[DFT (r2SCAN)] BaPd₂Si₂ in C2/c, nonmagnetic calculation: bulk modulus = 93 GPa
[DFT (r2SCAN)] gallium borate in C2/m: density = 5.25 g/cm³, cohesive energy = 5.72 eV/atom
[DFT (r2SCAN)] wolframite-type indium vanadate(110) surface: surface energy = 0.9 J/m2
[hybrid DFT (HSE06)] CS2 in P42/nmc: computed least direct gap = 0.98 eV
[DFT (r2SCAN)] NiRhTe4 in P21/c: energy of formation = -0.3 eV/atom
[DFT (r2SCAN)] YNiSn3 in Pbcm: bulk modulus = 76 GPa
[DFT (r2SCAN)] Fe3Co in P4/mmm: net moment = 2.4 μB/atom; vs experiment: Fe3Co (phase not stated): saturation moment per atom 2.5 μB (approximate peak value of Fe-Co alloys near this composition)
[DFT (r2SCAN)] FeNb₅O₁₄ in P-1: largest atomic moment = 3.42 μB, magnetisation = 0.00 T, lead of parallel spins over the best other order = -459 meV per magnetic atom
[DFT (r2SCAN)] TiNbN2 in P63/mmc: shear modulus = 182 GPa, Young's modulus = 455 GPa
[DFT (r2SCAN)] MnZn2As2 in Ima2: net moment = 0.0 μB/atom
[r2SCAN+U] Zn₃CoO₄ in P3m1: density = 5.59 g/cm³, energy above competing phases = 3 meV/atom
[DFT (r2SCAN)] Sc₂FeCoRu₂Sb₂ in P-4m2: net moment = 0.0 μB/atom
[r2SCAN+rVV10] In₄As₂Se₃ in C2: density = 5.48 g/cm³, energy above competing phases = 7 meV/atom, cohesive energy = 3.29 eV/atom
[r2SCAN+U+rVV10] VMoF₈ in Amm2: density = 2.86 g/cm³, energy above competing phases = 99 meV/atom
[DFT (r2SCAN)] ZnPdScF7 in P-1: largest atomic moment = 1.36 μB, magnetisation = 0.00 T, lead of parallel spins over the best other order = -70 meV per magnetic atom
[DFT (r2SCAN)] Nb4V12BeSiB8 in P4/mcc: shear modulus = 174 GPa, Young's modulus = 417 GPa
[r2SCAN+U+rVV10] Cr3O8 in C2/m: volume = 12 Å³/atom
[DFT (r2SCAN)] ScCo₂Pt in P4mm: energy of formation = -0.5 eV/atom
[DFT (r2SCAN)] La2MnIrN4 in P4/mmm: energy of formation = -0.9 eV/atom
[r2SCAN+rVV10] Hf₂TeO₆ in P2₁/c: net moment = 0.0 μB/atom
[DFT (r2SCAN)] AlGe5 in P-1: energy of formation = 0.1 eV/atom
[DFT (r2SCAN)] Cr₃GeTe₃ in P6₃/m: net moment = 0.0 μB/atom
[DFT (r2SCAN)] MnTe in F-43m: shear modulus = 12 GPa, Young's modulus = 33 GPa; vs experiment: MnTe (F-43m): Young's modulus 34 GPa (film, nanoindentation on the)
[DFT (r2SCAN)] K3TlSc2S6 in C2/m, (021) surface: surface energy = 0.4 J/m2
[r2SCAN+rVV10] LaBi₃O₆ in P6/mmm: net moment = 0.0 μB/atom
[DFT (r2SCAN)] MgIn2Ga in R-3m: net moment = 0.0 μB/atom
[DFT (r2SCAN)] calcium zirconium selenide in C2/m: computed band gap = 1.2 eV
[DFT (r2SCAN)] La₃Ru₇ in P-6: energy of formation = -0.1 eV/atom
[PBEsol+DMFT at 600 K with a fixed double counting, paramagnetic] Ti₅VCrBi in R3m: paramagnet's gap by DMFT = 0.0 eV, mass enhancement by DMFT = 1.49, electronic heat capacity coefficient γ by DMFT, per formula unit = 49.3 mJ/(mol K²), instantaneous local moment by DMFT = 2.2 μB, lasting local moment by DMFT = 0.78 μB
[DFT (r2SCAN)] Co3Cu5 in Pmmm (remark: the magnetic order is undecided): net moment = 0.0 μB/atom
[PBEsol+DMFT at 600 K with a fixed double counting] Ti₃CrCo₆Si₂ in P3m1, double counting: fixed, bands: pbesol, kelvin: 600: magnetic ions' share of the states at the poorer edge of the gap by DMFT, taken as 0 if there is no gap or a wide band sets it = 0.00 %
[DFT (r2SCAN)] BaScCo₃ in P3m1: computed band gap = 0.0 eV